EuAgP4O12 (P21/c): theory against experiment

Volume. In the lab it is 13.16 Å³/atom (298 K, diffraction). Calculations give 13.06 Å³/atom with r²SCAN.